DFT results

[r2SCAN+rVV10] HfZrSe4 [P2/m]: E_f = -1.56 eV per atom
[PET-OMat-S (machine-learned potential)] HgMg₂S₄Zn [R3m, rhombohedral], ordering with R3m symmetry, 10% of pairs unlike: atomic volume = 23.3 Å3/atom
[DFT (r2SCAN)] MnCoZn2 [P4/mmm]: total magnetic moment per atom = 1.27 μ_B/atom
[DFT-PBEsol] Ca₂GeO₄ [I4/mmm, tetragonal], at 16 gigapascals: directional harmonic mean hole mass ⟨1/mh*⟩⁻¹ = 1.186 m_e
[PET-OMAD-S (machine-learned potential)] CoHf₃SSeTi₃ [P6̄, hexagonal]: atomic volume = 16.0 Å3/atom
[hybrid DFT (HSE06)] AlCrGa₂Rh₄ [P4/mmm, tetragonal], at 3 gigapascals: density of states within about 0.4 eV of the Fermi energy = 0.334 states/eV per atom, maximum local spin moment = 3.332 Bohr magnetons
[MACE-MPA-0 (machine-learned potential)] CoNi₉Pt₂ [P4/mmm, tetragonal]: Voigt–Reuss–Hill shear modulus = 97.31 GPa, modulus of elasticity (Hill average) = 254.2 GPa, elastic tensor component C11 = 304.3 GPa, elastic tensor component C12 = 175.7 GPa, elastic tensor component C13 = 176.7 GPa, elastic tensor component C33 = 301.0 GPa
[DFT (r2SCAN)] AlO₃Ti [Pnma, orthorhombic], biaxial ε∥ = +4.5%, (001) plane: longest Ti bond length in the first coordination shell = 2.259 angstrom, perpendicular strain ε⊥ along the (001) normal = -2.585 %
[GFN1-xTB (tight binding)] TaWMo2Se8 [P-6m2], +1.5% biaxial strain in the (0001) plane (remark: doubtful: it relaxed to a cell whose proportions differ from the given one's by over 8%): atomic volume = 19.9 Å3/atom
[DFT (r2SCAN)] AlH₆K₂Li [Fm3̄m, cubic]: atomic volume = 11.7 Å3/atom
[DFT-PBEsol] ilmenite CdO₃Ti: atomic volume = 11.8 Å3/atom [lab value: volume 11.85 Å³/atom (diffraction)]
[MACE-MPA-0+D3(BJ) (machine-learned potential)] Zn2LaBiO6 [R-3]: Voigt–Reuss–Hill shear modulus = 41.58 GPa, modulus of elasticity (Hill average) = 112.5 GPa, elastic tensor component C11 = 208.2 GPa, elastic tensor component C12 = 104.9 GPa, elastic tensor component C13 = 92.33 GPa, elastic tensor component C33 = 163.3 GPa
[DFT-PBEsol] Pb₆S₅Se [C2/m, monoclinic] (remark: doubtful): directional harmonic mean hole mass ⟨1/mh*⟩⁻¹ = 0.118 m_e
[SevenNet-l3i5 (machine-learned potential)] PRe₃ [I4̄, tetragonal]: compression modulus = 262 GPa
[DFT (r2SCAN)] AsLa₄PbTe₂ [P2/m, monoclinic]: atomic volume = 33.9 Å3/atom
[DFT-PBEsol] UPt2Ge2 [P4/nmm]: total magnetic moment per atom = 0.44 μ_B/atom
[PET-OMAD-S (machine-learned potential)] SrCa3Cu4 [P3m1] (remark: without LO-TO splitting): highest Γ-point phonon frequency = 219 cm^-1
[hybrid DFT (HSE06)] MnPtCo4 [Cmmm]: density of states within about 0.2 eV of the Fermi energy = 0.261 states/eV per atom, spin polarisation of the electronic states near the Fermi level = -35.71 %, maximum local spin moment = 4.126 Bohr magnetons
[DFT-PBEsol] Cd₂HgMgS₄ [P3m1, trigonal]: directional harmonic mean hole mass ⟨1/mh*⟩⁻¹ = 0.307 m_e, Voigt–Reuss–Hill shear modulus = 16.86 GPa, modulus of elasticity (Hill average) = 46.25 GPa, elastic tensor component C11 = 84.41 GPa, elastic tensor component C12 = 52.01 GPa
[DFT-PBEsol] Mg₈S₅Se₂Te [P3m1, trigonal]: CBM effective mass = 0.23 m_e
[DFT-PBEsol] MgS₆Zn₅ [C222, orthorhombic], -1% strain applied along the [001] axis: CBM effective mass = 0.18 m_e
[DFT-PBEsol] Sn2Pb3Si3 [Amm2], -1.5% biaxial strain in the (001) plane: atomic volume = 30.4 Å3/atom
[BEEF-vdW] AgAl₄CaGe₂ [R3̄m, rhombohedral]: density of states within about 0.2 eV of the Fermi energy = 0.175 states/eV per atom
[DFT-PBEsol] Ba₂O₂PbS₂ [P2₁/m, monoclinic] (remark: doubtful): CBM effective mass = 0.41 m_e